Calculated properties

orthorhombic AcGaOS2 (Pbcm, #57); r2SCAN; atomic volume 19.8 Å^3/atom
tetragonal FeCo5In4 (P4/mmm, #123); r2SCAN; atomic volume 14.3 Å^3/atom
rhombohedral Cs2KVF6 (R-3m, #166); r2SCAN+U; atomic volume 18.5 Å^3/atom [observed: Cs2KVF6 (Fm-3m): volume 18.51 Å³/atom (diffraction)]
triclinic Ag6ZnGa (P-1, #2); r2SCAN; atomic volume 17.6 Å^3/atom